Sc2H3P3O9 (space group P63/m), +2.4% biaxial strain in the (0001) plane | DFT (PBE) | energy relative to the unstrained cell 1.706 meV/atom | mean in-plane stress, positive in tension 0.800 GPa
marcasite FeS2 (space group Pnnm), +1.5% biaxial strain in the (001) plane | DFT-LDA | theoretical smallest direct gap 1.113 eV
GaInO3 (space group Cm) | PBE+D3 | theoretical band gap 1.05 eV [measured: GaInO3 (β-Ga2O3 type, C2/m): band gap 3.3 eV (approximate)]
ordered Zr0.25Ti0.75Si2 (space group C222), [100] axis strained uniaxially by +1% | PET-OMat-S (machine-learned potential) | volume 14.9 Å³ per atom
ZrS2, sheet, -1% biaxial strain in its plane | DFT (PBEsol) | energy relative to the unstrained cell 2.426 meV/atom | mean in-plane stress, positive in tension -0.978 N/m
cubic barium metatitanate, under a pressure of 4 GPa, starting symmetry I4/mcm | rigid-ion Morse (force field) | volume 12.5 Å³ per atom [measured: BaTiO3 (Pm-3m) at ambient pressure: volume 12.87 Å³/atom (diffraction)]
Na2LiF3 (space group P-3m1) | HSE06@PBE | theoretical smallest direct gap 8.766 eV
Y4BiAsO4 (space group C2/m), [010] axis strained uniaxially by -4.5% | vdW-DF | volume 19.9 Å³ per atom
Ge2Si (space group Imm2), at p = 4 GPa | DFT-LDA | volume 20.1 Å³ per atom
TiNbCu4 (space group F-43m) | MACE-MPA-0 (machine-learned potential) | volume 13.9 Å³ per atom
Sc2InAl3Cd3O12 (space group Cm) | r2SCAN meta-GGA | energy of formation -2.62 eV per atom
Fe8Co7Ni (space group P4/mmm), +1% biaxial strain in the (001) plane | EAM (force field) | volume 11.4 Å³ per atom
MgCdTe2 (space group R3m) | SevenNet-l3i5 (machine-learned potential) | volume 35.5 Å³ per atom
SnGeO2 (space group Cmc21) | optB88-vdW | energy of formation -1.29 eV per atom
In5GaSe5S (space group P3m1), [1-100] axis strained uniaxially by +3% | PBEsol+D3 | volume 26.9 Å³ per atom
rammelsbergite (nickel diarsenide), (001) biaxial strain, ε = +1.6% | DFT (PBEsol) | longest distance from Ni to its first shell of neighbours 2.381 Å | strain normal to the (001) plane -1.710 %
zinc-blende gallium monophosphide | DFT (PBE) (remark: doubtful) | mean electron mass 0.10 electron masses [measured: electron mass 0.35 m_e (zincblende, X minimum)]
IrPd3Si4 (space group Pm) | optB86b-vdW | volume 14.8 Å³ per atom
Cd2MgSe3 (space group P3m1) | DFT (PBEsol) | bulk modulus 51 GPa
Cr3WMo2N6 (space group Cm), [010] axis strained uniaxially by -1% | DFT (PBEsol) | volume 8.9 Å³ per atom
TiSiO4 (space group P2) | SevenNet-l3i5+D3(BJ) (machine-learned potential) (remark: without LO-TO splitting) | top optical phonon 1067 cm⁻¹
ordered W0.5Mo0.5Se2, freestanding sheet | optB88-vdW | ionization potential 5.40 eV
ordered In0.4Ga0.6P0.4As0.6 (space group Imm2), at p = 2 GPa | r2SCAN meta-GGA | mean electron mass 0.08 electron masses
CoNi2Mn (space group P2/m) | SevenNet-l3i5 (machine-learned potential) | shear modulus (Hill average) 87.14 GPa | Young's modulus (Hill average) 219.1 GPa | Poisson's ratio (Hill average) 0.257 | longitudinal speed of sound in a polycrystal 5.541 km/s | transverse speed of sound in a polycrystal 3.169 km/s | elastic Debye temperature 470.4 K
PbCdI4 (space group P3m1) | PBEsol+D3 | mean electron mass 0.43 electron masses
stannite Cu2HgGeS4, (001) biaxial strain, ε = +1.5% | DFT (PBEsol) (remark: without LO-TO splitting) | top optical phonon 360 cm⁻¹
ordered Cd0.5Zn0.5Se0.5Te0.5 (space group P3m1) | Stillinger-Weber (force field) | volume 27.8 Å³ per atom
ordered ZnZr0.5Ti0.5O3 (space group C2/m), (001) biaxial strain, ε = -2% | DFT (PBEsol) | mean electron mass 1.13 electron masses
Fe2MnNi (space group P2/m), at the lattice parameters of Fe2PtNi | DFT (PBE) | net moment 2.32 μB per atom
NiRhCo2 (space group P3m1) | DFT (PBE) | density of states within about 0.2 eV of the Fermi level 1.108 states/eV per atom | mean Fermi velocity 2.876 10⁵ m/s | spin polarisation near the Fermi level -34.98 % | largest spin moment on one atom 1.753 μB
Cs2HF (space group R-3m) | DFT (PBE) (remark: without LO-TO splitting) | top optical phonon 592 cm⁻¹
Fe2RuPd (space group P4/mmm) | MACE-MPA-0 (machine-learned potential) (remark: not the ground state) | lowest optical phonon at the zone centre (negative if imaginary) 91.25 cm⁻¹